Calculated properties

NbBr4 (niobium tetrabromide) (C2/m), (100) in-plane biaxial strain of +4.5%
functional: rev-vdW-DF2
strain energy per atom: 13.36 meV/atom
average of the two in-plane principal stresses (tension taken as positive): 1.571 GPa

cubic perovskite lanthanum aluminate, (001) in-plane biaxial strain of +0.75%
functional: BLYP+D4
volume: 11.1 Å^3/atom
lab value: unstrained LaAlO3 (Pm-3m): volume = 11.11 Å³/atom (diffraction)

strontium calcium titanium oxide (SrCaTi2O6) (I-42m), (001) in-plane biaxial strain of -3.6%
functional: r²SCAN+D3(BJ)-ATM
lowest zone-centre optic mode frequency (negative when imaginary): -136.3 1/cm
mean electronic dielectric constant ε∞: 5.631
static refractive index n(0) averaged over directions: 2.373
double refraction (ne − no): -0.048

bismuth telluride (Bi8Te9) (R-3m), +2.25% strain along [11-20], no Poisson relaxation
functional: PET-MAD-S 1.6+D3(BJ) (machine-learned potential)
strain energy per atom: 3.102 meV/atom
axial stress under uniaxial loading (tensile positive): 1.212 GPa

YHg (Pm-3m)
functional: r²SCAN
B0: 74 GPa

Ge3O8Si (C2/m)
functional: GGA-PBE
reciprocal of the direction-averaged inverse hole effective mass: 1.350 m₀

Ge2Sb2Se2Te3 (Cm)
functional: MACE-MPA-0 (machine-learned potential)
remark: without LO-TO splitting
ω_max(Γ): 179 1/cm

iridium nickel germanide (IrNiGe) (Pmn21)
functional: PET-OMat-S (machine-learned potential)
lowest zone-centre optic mode frequency (negative when imaginary): 62.59 1/cm